With TPSS, we obtain for orthorhombic Ti3VO8 [Cmmm] (remark: doubtful) an average DOS within approximately ±0.4 eV of the Fermi level of 0.251 states/eV per atom and a spin polarization near E_F of 88.55 %.
Calculations on pre-perovskite PbTiO3 with PET-OMAD-S (machine-learned potential) yield a V/N of 14.6 Å3/atom. As measured, it has a volume of 14.65 Å³/atom (293 K, diffraction).